{"compound": "rhombohedral Bi2Te3", "space_group": "R-3m", "system": "2D sheet, 2 layers", "method": "PBE+D3(BJ)", "cleavage energy [J/m2]": 0.46}
{"compound": "rhombohedral Au2S3I", "space_group": "R-3m", "system": "neutral I monovacancy, 24-atom cell, from the pure elements", "method": "PET-MAD-S 1.6 (machine-learned potential)", "formation energy [eV]": -0.03}
{"compound": "monoclinic AlGaB3N2P3", "space_group": "Cm", "method": "LDA", "mean distance from Al to its 3 nearest neighbours [Å]": 2.400, "mean distance from Ga to its 3 nearest neighbours [Å]": 1.959}
{"compound": "w-BN", "space_group": "P63mc", "method": "MACE-MPA-0 (machine-learned potential)", "volume [Å³/atom]": 5.9, "observed": "BN (F-43m): volume = 5.91 Å³/atom (diffraction)"}
{"compound": "cubic Zn4Te3S", "space_group": "P-43m", "method": "PBEsol", "birefringence (extraordinary less ordinary index)": 0.000}
{"compound": "cubic Li4Zn4As3P", "space_group": "P-43m", "method": "rSCAN", "calculated widest gap near the Fermi level [eV]": 1.230, "calculated gap between filled and empty levels [eV]": 1.230}
{"compound": "rhombohedral CSi3", "space_group": "R-3", "method": "GFN1-xTB (tight binding)", "density of states within about 0.4 eV of the Fermi level [states/eV per atom]": 0.239}
{"compound": "Co", "space_group": "Fm-3m", "method": "EAM (force field)", "longitudinal speed of sound in a polycrystal [km/s]": 5.406, "transverse speed of sound in a polycrystal [km/s]": 2.615, "elastic Debye temperature [K]": 391.5, "observed": "Debye temperature = 410 K (cubic); Co (P63/mmc): longitudinal speed of sound = 5.73 km/s (298 K), transverse speed of sound = 3.049 km/s (298 K)"}
{"compound": "monoclinic LiAgF4", "space_group": "P21/c", "system": "(001) surface, 12.1 Å film", "method": "HSE06@PBE", "calculated smallest direct gap [eV]": 2.693}
{"compound": "CdSe", "system": "(110) film, about 9 Å thick, with S for the outermost Se", "method": "r2SCAN+D3(BJ)", "electron affinity [eV]": 4.29}
{"compound": "orthorhombic HfZrTiSiO8", "space_group": "Imm2", "method": "PBEsol", "bulk modulus [GPa]": 225}
{"compound": "orthorhombic CoPtPdNi", "space_group": "Pmmm", "system": "Al substituting for Ni, 25% Al", "method": "optB86b-vdW", "density of states within about 0.4 eV of the Fermi level [states/eV per atom]": 1.340, "spin polarisation near the Fermi level [%]": -64.78, "net spin moment of the cell [μB]": 11.93, "largest spin moment on one atom [μB]": 1.902}
{"compound": "MnP-type PdSi", "system": "(100) surface, 5.6 Å film", "method": "PBEsol", "remark": "doubtful: it includes the strain energy of another functional's geometry", "surface energy [J/m2]": 1.87}
{"compound": "MgZnO2", "space_group": "I41/amd", "system": "(001) surface, 10.6 Å film", "method": "PBEsol", "surface energy [J/m2]": 0.86}
{"compound": "L10 PdPt", "space_group": "P4/mmm", "system": "neutral interstitial O, 32-atom cell", "method": "r²SCAN", "largest shift of a host atom [Å]": 0.285}
{"compound": "orthorhombic TaNbAsP", "space_group": "Imm2", "system": "(010) surface, 6.8 Å film", "method": "PBEsol", "remark": "doubtful: it includes the strain energy of another functional's geometry", "surface energy [J/m2]": 2.75}
{"compound": "trigonal Ge5Si", "space_group": "P-3m1", "system": "In substituting for Ge (site 3 of 5), 10% In", "method": "PBEsol", "calculated gap between filled and empty levels [eV]": 0.000}
{"compound": "PbGe3", "space_group": "P-4m2", "system": "neutral Ge vacancy (next to 2 Ge and 2 Pb), 32-atom cell", "method": "PBE", "density of states within about 0.4 eV of the Fermi level [states/eV per atom]": 0.321}
{"compound": "spinel Sn3N4", "system": "Bi substituting for Sn (4-fold site), 1 in 12", "method": "HSEsol", "calculated gap between filled and empty levels [eV]": 0.000}
{"compound": "wurtzite ZnSe", "space_group": "P63mc", "system": "(10-10) surface, 6.9 Å film", "method": "r²SCAN", "ionization energy [eV]": 5.95, "observed": "ZnSe (F-43m): ionisation energy = 6.76 eV"}
{"compound": "tetragonal Al2Cd", "space_group": "I4/mmm", "system": "neutral Cd monovacancy, 27-atom cell, Cd-rich", "method": "PET-MAD-S 1.6 (machine-learned potential)", "formation energy [eV]": 0.22}
{"compound": "matlockite-type SrFBr", "system": "(100) surface, 8.3 Å film", "method": "PBE", "ionization energy [eV]": 6.16}
{"compound": "trigonal PtS2", "space_group": "P-3m1", "system": "2D sheet, 1 layer", "method": "PBE+D3(BJ)", "cleavage energy [J/m2]": 0.58}
{"compound": "triclinic Y2Sc6AlGaN10", "space_group": "P1", "method": "PBEsol", "formation energy [eV/atom]": -1.69}
{"compound": "tetragonal Ag2IBr", "space_group": "P4/mmm", "method": "PBEsol", "highest zone-centre vibration of the computed cell [cm⁻¹]": 126.9, "energy of mixing from AgBr and AgI in the Fm-3m structure [meV/atom]": 5.234}
{"compound": "fluorite-type PbF2", "system": "(111) surface, 10.4 Å film", "method": "PBE", "surface energy [J/m2]": 0.20}
{"compound": "rhombohedral Li2BiAsO6", "space_group": "R3", "method": "SCAN", "formation energy [eV/atom]": -1.52}
{"compound": "tetragonal Zn3P2S8", "space_group": "P-4n2", "method": "RPBE+D3", "calculated widest gap near the Fermi level [eV]": 2.411, "calculated gap between filled and empty levels [eV]": 2.411, "observed": "band gap = 3.12 eV (optical)"}
{"compound": "dhcp Al", "space_group": "P63/mmc", "method": "PBE+D3(BJ)", "density of states within about 0.2 eV of the Fermi level [states/eV per atom]": 0.393, "mean Fermi velocity [10⁵ m/s]": 12.97}
{"compound": "rhombohedral InGaO3", "space_group": "R-3", "system": "(0001) surface, 19.1 Å film", "method": "PBE", "surface energy [J/m2]": 1.00}
{"compound": "PdSn", "space_group": "Pnma", "system": "(100) surface, 12.2 Å film", "method": "r²SCAN", "remark": "doubtful", "density of states within about 0.2 eV of the Fermi level [states/eV per atom]": 0.360}
{"compound": "monoclinic SnPbSi4Ge6", "space_group": "Pm", "method": "PBE", "density of states within about 0.4 eV of the Fermi level [states/eV per atom]": 0.062, "energy of mixing from SnSi2Ge3 and PbSi2Ge3 in the Pmn21 structure [meV/atom]": 1.171}